Computed values

- TiAlW4 (Cmmm), 1 + 1 superlattice: EAM (force field) shear modulus (Hill average) 79.91 GPa, Young's modulus (Hill average) 208.1 GPa
- Cd₃ZnS₂TeSe (Pm), superlattice with 1/1 periodicity: PET-MAD-S 1.6 (machine-learned potential) shear modulus (Hill average) 17.27 GPa, Young's modulus (Hill average) 46.56 GPa, highest zone-centre vibration of the computed cell 272.2 cm⁻¹, Poisson's ratio (Hill average) 0.348, longitudinal speed of sound in a polycrystal 3.780 km/s, transverse speed of sound in a polycrystal 1.823 km/s
- zinc-blende AlP (F-43m): MACE-MPA-0+D3(BJ) (machine-learned potential) shear modulus (Hill average) 43.71 GPa, Young's modulus (Hill average) 114.7 GPa, elastic constant C11 135.4 GPa, elastic constant C12 84.99 GPa, elastic constant C44 63.22 GPa, Poisson's ratio (Hill average) 0.312
- Ag₃Au₃InSn (P-6m2), superlattice with 1/1 periodicity: PET-OMAD-S (machine-learned potential) shear modulus (Hill average) 20.24 GPa, Young's modulus (Hill average) 57.08 GPa, elastic constant C11 124.0 GPa, elastic constant C12 92.79 GPa, elastic constant C13 94.81 GPa, elastic constant C33 148.9 GPa
- Sc₂AlGaN₄ (Cm), superlattice with 1/1 periodicity: SevenNet-0 (machine-learned potential) shear modulus (Hill average) 119.9 GPa, Young's modulus (Hill average) 303.1 GPa, highest zone-centre vibration of the computed cell 712.5 cm⁻¹
- MnCoAs₂P₂ (P2/m), superlattice with 1/1 periodicity: SevenNet-0 (machine-learned potential) shear modulus (Hill average) 45.07 GPa, Young's modulus (Hill average) 124.0 GPa, highest zone-centre vibration of the computed cell 363.3 cm⁻¹, Poisson's ratio (Hill average) 0.376, longitudinal speed of sound in a polycrystal 6.028 km/s, transverse speed of sound in a polycrystal 2.685 km/s
- YGaSc₄N₆ (P2/m), superlattice with 1/1 periodicity: MACE-MPA-0 (machine-learned potential) shear modulus (Hill average) 112.4 GPa, Young's modulus (Hill average) 277.5 GPa, Poisson's ratio (Hill average) 0.234, longitudinal speed of sound in a polycrystal 8.097 km/s, transverse speed of sound in a polycrystal 4.769 km/s, elastic Debye temperature 690.5 K
- In₄P₂SbAs (Pmm2), superlattice with 1/1 periodicity: PET-MAD-S 1.6 (machine-learned potential) shear modulus (Hill average) 25.70 GPa, Young's modulus (Hill average) 66.93 GPa, Poisson's ratio (Hill average) 0.302, Vickers hardness (empirical estimate) 3.881 GPa, longitudinal speed of sound in a polycrystal 4.164 km/s, transverse speed of sound in a polycrystal 2.217 km/s
- Cu₂TaNbO₆ (R-3), superlattice with 1/1 periodicity: MACE-MPA-0 (machine-learned potential) shear modulus (Hill average) 64.79 GPa, Young's modulus (Hill average) 175.3 GPa, highest zone-centre vibration of the computed cell 771.4 cm⁻¹, Poisson's ratio (Hill average) 0.353, longitudinal speed of sound in a polycrystal 6.302 km/s, transverse speed of sound in a polycrystal 3.001 km/s
- AlZnFe₂Co₄ (P4/mmm), superlattice with 1/1 periodicity: SevenNet-0 (machine-learned potential) shear modulus (Hill average) 68.60 GPa, Young's modulus (Hill average) 183.2 GPa, elastic constant C11 316.2 GPa, elastic constant C12 96.13 GPa, elastic constant C13 160.1 GPa, elastic constant C33 209.0 GPa
- Sb2STeI2 (Pmn21): PET-MAD-S 1.6+D3(BJ) (machine-learned potential) shear modulus (Hill average) 9.91 GPa, Young's modulus (Hill average) 25.53 GPa, highest zone-centre vibration of the computed cell 320.4 cm⁻¹, Poisson's ratio (Hill average) 0.287
- FeCoNi (Pmm2), superlattice with 1/1 periodicity: EAM (force field) shear modulus (Hill average) 52.22 GPa, Young's modulus (Hill average) 140.8 GPa, Poisson's ratio (Hill average) 0.348, longitudinal speed of sound in a polycrystal 5.106 km/s, transverse speed of sound in a polycrystal 2.467 km/s, elastic Debye temperature 369.1 K; vs expt.: FeCoNi (alloy, Fm-3m): Young's modulus 174 GPa (isotropic average from single-crystal sound velocities); FeCoNi (Fm-3m): shear modulus 60 GPa (polycrystal), Poisson's ratio 0.35 (polycrystal)
- NiPd (P-3m1), superlattice with 2/2 periodicity: PET-OMat-S (machine-learned potential) shear modulus (Hill average) 50.70 GPa, Young's modulus (Hill average) 138.8 GPa, Poisson's ratio (Hill average) 0.369, longitudinal speed of sound in a polycrystal 4.860 km/s, transverse speed of sound in a polycrystal 2.216 km/s, elastic Debye temperature 314.1 K
- La6LuSc (Pmm2), 1 + 1 superlattice: MACE-MPA-0 (machine-learned potential) shear modulus (Hill average) 12.95 GPa, Young's modulus (Hill average) 34.27 GPa, Poisson's ratio (Hill average) 0.323, longitudinal speed of sound in a polycrystal 2.796 km/s, transverse speed of sound in a polycrystal 1.429 km/s, elastic Debye temperature 146.5 K
- TaVNb₂N₄ (Pmm2), superlattice with 1/1 periodicity: PET-OMat-S (machine-learned potential) shear modulus (Hill average) 212.9 GPa, Young's modulus (Hill average) 523.9 GPa
- MgInNb6 (Pm-3), 1 + 1 superlattice: PET-MAD-S 1.6 (machine-learned potential) shear modulus (Hill average) 20.38 GPa, Young's modulus (Hill average) 58.17 GPa, highest zone-centre vibration of the computed cell 271.8 cm⁻¹
- Cd₃ZnS₂Te₂ (Pm): Stillinger-Weber (force field) shear modulus (Hill average) 29.36 GPa, Young's modulus (Hill average) 75.25 GPa, highest zone-centre vibration of the computed cell 397.3 cm⁻¹, Poisson's ratio (Hill average) 0.282, longitudinal speed of sound in a polycrystal 4.237 km/s, transverse speed of sound in a polycrystal 2.336 km/s
- Zr₃Nb₃Hg₂ (R-3), superlattice with 2/2 periodicity: SevenNet-0 (machine-learned potential) shear modulus (Hill average) 18.57 GPa, Young's modulus (Hill average) 52.75 GPa, Poisson's ratio (Hill average) 0.420, longitudinal speed of sound in a polycrystal 3.725 km/s, transverse speed of sound in a polycrystal 1.384 km/s, elastic Debye temperature 171.1 K
- SiGeTeS3 (P1), 1 + 1 superlattice: PET-MAD-S 1.6+D3(BJ) (machine-learned potential) shear modulus (Hill average) 16.13 GPa, Young's modulus (Hill average) 40.25 GPa, highest zone-centre vibration of the computed cell 506.3 cm⁻¹, Poisson's ratio (Hill average) 0.248, longitudinal speed of sound in a polycrystal 3.694 km/s, transverse speed of sound in a polycrystal 2.139 km/s
- ZrTaW (Imma): PET-OMAD-S (machine-learned potential) shear modulus (Hill average) 55.20 GPa, Young's modulus (Hill average) 149.9 GPa, highest zone-centre vibration of the computed cell 348.5 cm⁻¹
- Hf₂TaNbC₂N₂ (R3m), superlattice with 1/1 periodicity: PET-OMat-S (machine-learned potential) shear modulus (Hill average) 149.1 GPa, Young's modulus (Hill average) 376.5 GPa, elastic constant C11 465.6 GPa, elastic constant C12 161.0 GPa, elastic constant C13 172.1 GPa, elastic constant C33 433.1 GPa
- ordered PtGe₀.₅Si₀.₅ (Pmc2₁): MACE-MPA-0 (machine-learned potential) shear modulus (Hill average) 52.49 GPa, Young's modulus (Hill average) 142.5 GPa, highest zone-centre vibration of the computed cell 357.6 cm⁻¹, Poisson's ratio (Hill average) 0.357, longitudinal speed of sound in a polycrystal 4.303 km/s, transverse speed of sound in a polycrystal 2.028 km/s
- CuAu-ordered In₀.₅Ga₀.₅Sb, superlattice with 1/1 periodicity: AM05 (remark: doubtful) shear modulus (Hill average) 23.13 GPa, Young's modulus (Hill average) 59.09 GPa, Poisson's ratio (Hill average) 0.277, Vickers hardness (empirical estimate) 3.493 GPa, longitudinal speed of sound in a polycrystal 3.693 km/s, transverse speed of sound in a polycrystal 2.051 km/s
- CsK₃Cd₂Hg₂Sb₄ (Pm), superlattice with 1/1 periodicity: PET-MAD-S 1.6+D3(BJ) (machine-learned potential) shear modulus (Hill average) 17.27 GPa, Young's modulus (Hill average) 42.01 GPa, highest zone-centre vibration of the computed cell 167.7 cm⁻¹
- CuAu-ordered GaSb₀.₅As₀.₅, superlattice with 1/1 periodicity: r²SCAN (remark: doubtful: the k-mesh, or the interpolation on it, may be too coarse) shear modulus (Hill average) 39.80 GPa, Young's modulus (Hill average) 98.16 GPa, Poisson's ratio (Hill average) 0.233, Vickers hardness (empirical estimate) 6.010 GPa, longitudinal speed of sound in a polycrystal 4.592 km/s, transverse speed of sound in a polycrystal 2.709 km/s
- LaThAg₄ (P6/mmm), superlattice with 1/1 periodicity: PET-OMat-S (machine-learned potential) shear modulus (Hill average) 22.09 GPa, Young's modulus (Hill average) 59.48 GPa, elastic constant C11 113.9 GPa, elastic constant C12 70.14 GPa, elastic constant C13 44.37 GPa, elastic constant C33 69.40 GPa
- Cd₂Zn₂TeSe₂S (R3m), superlattice with 1/1 periodicity: Stillinger-Weber (force field) shear modulus (Hill average) 32.47 GPa, Young's modulus (Hill average) 83.89 GPa, elastic constant C11 118.2 GPa, elastic constant C12 48.83 GPa, elastic constant C13 39.76 GPa, elastic constant C33 112.2 GPa
- Mo2Ni2Cu2AlIr (Pmmm), 1 + 1 superlattice: PET-OMat-S (machine-learned potential) shear modulus (Hill average) 67.54 GPa, Young's modulus (Hill average) 182.1 GPa, Poisson's ratio (Hill average) 0.348, longitudinal speed of sound in a polycrystal 5.308 km/s, transverse speed of sound in a polycrystal 2.564 km/s, elastic Debye temperature 362.6 K
- HgZnTeSe (R3m): SevenNet-l3i5 (machine-learned potential) shear modulus (Hill average) 13.34 GPa, Young's modulus (Hill average) 35.86 GPa, elastic constant C11 56.14 GPa, elastic constant C12 27.40 GPa, elastic constant C13 26.57 GPa, elastic constant C33 73.69 GPa
- CdI2-type hafnium(IV) selenide: PBE+D3(BJ) shear modulus (Hill average) 27.61 GPa, Young's modulus (Hill average) 66.51 GPa, elastic constant C11 121.4 GPa, elastic constant C12 23.71 GPa, elastic constant C13 9.23 GPa, elastic constant C33 48.26 GPa
- WS2 (P63/mmc): PBE+D3(BJ) shear modulus (Hill average) 49.59 GPa, Young's modulus (Hill average) 119.0 GPa, elastic constant C11 253.9 GPa, elastic constant C12 53.38 GPa, elastic constant C13 10.94 GPa, elastic constant C33 67.41 GPa; vs expt.: WS2 (P63/mmc): Young's modulus 302.4 GPa (monolayer)
- YNbN₂Se (P-6m2): PET-MAD-S 1.6 (machine-learned potential) shear modulus (Hill average) 50.25 GPa, Young's modulus (Hill average) 135.4 GPa, elastic constant C11 220.5 GPa, elastic constant C12 144.8 GPa, elastic constant C13 90.25 GPa, elastic constant C33 244.5 GPa